First-principles data

Within r2SCAN+rVV10, tetragonal BaCaAs (space group #139) is found to have a density of 4.36 g/cc, a signed distance to the hull of all other phases (positive above) of 2 meV/atom, an E_coh of 3.68 eV atom⁻¹ and a total DOS at the Fermi energy of 0.23 per eV per atom.

NbMnB (space group Cmcm) was studied in r²SCAN, where its max. atomic moment equals 3.39 Bohr magnetons, its volume magnetization μ0M equals 0.00 T, its absolute spin polarisation at the Fermi level equals 0.0 % and its energy of the lowest non-ferromagnetic order relative to the ferromagnetic state equals -55 meV per magnetic atom.

Within r2SCAN+rVV10, Cu2UCl6 (space group P-62m) is found to have a mean atomic volume of 21 Å³/atom.

CdI2-type germanium diiodide (space group #164) was studied in HSE06, where its calculated band gap equals 2.6 eV. Experimentally, GeI2 (P-3m1) has a band gap of 2.59 eV (optical measurement).

Within r2SCAN+U, BaMnTc2O6 (space group Pmc21) is found to have a net spin moment of 0.0 μB/atom.

triclinic CsFe₂AsO₃(AsO₄) (space group #1) was studied in r2SCAN+U, where its E_form equals -1.7 eV atom⁻¹.

orthorhombic Y₃Ni₂ (space group #65) was studied in r²SCAN, where its calculated band gap equals 0.0 eV.

Within r²SCAN, orthorhombic YMgAl (space group #74) is found to have an E_form of -0.3 eV atom⁻¹.

tetragonal BaV₂Sb₂ (space group #139) was studied in r2SCAN+rVV10, where its max. atomic moment equals 2.61 Bohr magnetons, its volume magnetization μ0M equals 0.51 T, its absolute spin polarisation at the Fermi level equals 99 % and its energy of the lowest non-ferromagnetic order relative to the ferromagnetic state equals 5 meV per magnetic atom.

Within HSE06, Li2SiP2 (space group Cc) is found to have a mean atomic volume of 17 Å³/atom.

cubic KBaGdWO₆ (space group #216) was studied in r2SCAN+rVV10, where its E_form equals -3.0 eV atom⁻¹.

CaIr2As2 (space group I4/mmm) was studied in r²SCAN, where its density equals 10.02 g/cc, its E_coh equals 5.04 eV atom⁻¹ and its total DOS at the Fermi energy equals 0.36 per eV per atom.